Simulation summary

formula	space group	case	expt.	method	remark	average volume per atom [A^3/atom]
HfxSi1−xO2 (x = 0.975)	P21/c	randomly mixed alloy	-	r2SCAN	-	11.5
CuSi2P3	Cc	-	-	r2SCAN	-	17.8
GaxAl1−xAs (x = 0.891)	F-43m	randomly mixed alloy	-	r2SCAN	-	22.8
CuInxRh1−xO2 (x = 0.233)	R-3m	randomly mixed alloy	-	r2SCAN	-	12.1
calcium bromide iodide (CaIBr)	P21/m	-	-	r2SCAN+rVV10	-	37.1
(BixEu1−x)2Te3 (x = 0.9165)	R-3m	randomly mixed alloy	-	r2SCAN+rVV10	-	35.0
Ba2SrTeO6	R-3	-	-	r2SCAN	-	15.9
Ag3As0.75P0.25O4	P-43n	randomly mixed alloy	-	r2SCAN	The cell didn't keep the structure that is given, since the atoms of one kind of site moved 0.27 Å together, so its values are those of a distorted form	14.3
BxGa1−xP (x = 0.969)	F-43m	randomly mixed alloy	-	r2SCAN	-	11.9
chalcopyrite copper aluminum disulfide	-	-	volume 18.57 Å³/atom (diffraction)	r2SCAN	-	18.4
InVI4	C2/m	-	-	r2SCAN+U+rVV10	-	35.6
TiV7O12	P1	-	-	r2SCAN	-	10.0
La3Ir0.5Sb0.5O7	Cmcm	randomly mixed alloy	-	r2SCAN	-	14.8
PbTe0.486S0.514	Fm-3m	random alloy	-	r2SCAN+rVV10	-	30.2
Cu2Zn0.667Mg0.333SiSe4	Pmn21	randomly mixed alloy	-	r2SCAN	-	21.4
ScxZr1−xAl3 (x = 0.5)	Pm-3m	randomly mixed alloy	-	r2SCAN	-	17.0
NaCuTiS3	Pnma	-	-	r2SCAN	-	18.4
Ti5O9	P-1	-	volume 10.61 Å³/atom (diffraction)	r2SCAN	-	10.5
Na8UO6	R-3	-	-	r2SCAN+rVV10	-	17.0
RbTl2IrBr8	P2/m	-	-	r2SCAN+rVV10	-	31.6
AgCu3In4Te8	P1	-	-	r2SCAN+rVV10	-	30.7
(NixMg1−x)2V2O7 (x = 0.75)	P21/c	randomly mixed alloy	-	r2SCAN+U	-	11.4
BaAs2O6	C2/c	-	-	r2SCAN	-	14.3
Ag6MnF12	R-3	-	-	r2SCAN+U	-	14.5
Bi2In4S9	P21/m	-	volume 23.40 Å³/atom (diffraction)	r2SCAN+rVV10	-	23.5
crednerite CuMnO2	-	-	volume 11.38 Å³/atom (diffraction)	r2SCAN+U	-	11.6
ScxIn1−xNbO4 (x = 0.9)	P2/c	randomly mixed alloy	-	r2SCAN	-	11.7
YCoC	P42/mmc	-	-	r2SCAN	-	15.3
Ca3Al2As4	C2/c	-	-	r2SCAN	-	24.2
Ge3As2P	C2/m	-	-	r2SCAN+rVV10	-	22.8
Na2SnBr6	P-31m	-	-	r2SCAN+rVV10	-	30.9
Ca4GaN	Cmcm	-	-	r2SCAN+rVV10	-	25.5